* rhombohedral Na2Pt3P (R-3m, no. 166): anisotropic Eliashberg theory in r2SCAN superconducting temperature by anisotropic Eliashberg theory in r2SCAN 0.9 K
* MoO3 (P21/c): HSE06 formation energy -1.80 eV/atom; vs experiment: MoO3 (Pnma): formation enthalpy -745.3 kJ/mol, or -1.931 eV/atom (298 K, Kubaschewski thermochemical tables)
* tetragonal KBaMg2SiAs (P4mm, no. 99), temperature: 300: Boltzmann equation in PET-MAD, on a structure that the potential relaxed and DFT didn't share of the lattice thermal conductivity that is tunnelling between modes at 300 K by the Boltzmann equation in a learned potential 2.12 %, share of the heat-carrying phonons' scattering that is by four-phonon collisions at 300 K by the Boltzmann equation in a learned potential 7.6 %, free path beyond which half of the heat is carried at 300 K by the Boltzmann equation in a learned potential 37.3 nm, lattice thermal conductivity along a at 300 K by the Boltzmann equation in a learned potential 4.27 W/(m K), lattice thermal conductivity along b at 300 K by the Boltzmann equation in a learned potential 4.27 W/(m K), lattice thermal conductivity along c at 300 K by the Boltzmann equation in a learned potential 1.90 W/(m K)
* tetragonal Cs4Rb4Po (I4/m, no. 87), (110) face: r2SCAN surface energy 0.08 J/m2
* monoclinic Y2Te3 (diyttrium tritelluride) (C2/m, no. 12): rev-vdW-DF2 density 5.41 g/cm³, energy above competing phases 58 meV/atom, states at Fermi level 0.14 per eV per atom
* monoclinic MgAu2O4 (C2/c, no. 15), temperature: 300: Boltzmann equation in PET-MAD, on a structure that the potential relaxed and DFT didn't share of the lattice thermal conductivity that is tunnelling between modes at 300 K by the Boltzmann equation in a learned potential 7.11 %, share of the heat-carrying phonons' scattering that is by four-phonon collisions at 300 K by the Boltzmann equation in a learned potential 11.8 %, free path beyond which half of the heat is carried at 300 K by the Boltzmann equation in a learned potential 19.5 nm, lattice thermal conductivity along a at 300 K by the Boltzmann equation in a learned potential 3.57 W/(m K), lattice thermal conductivity along b at 300 K by the Boltzmann equation in a learned potential 3.80 W/(m K), lattice thermal conductivity along c at 300 K by the Boltzmann equation in a learned potential 5.77 W/(m K)
* tetragonal Ag2BeSiS4 (I-4, no. 82): r2SCAN volume 19.1 Å³/atom
* MnRuAl3 (P4mm): r2SCAN theoretical band gap 0.00 eV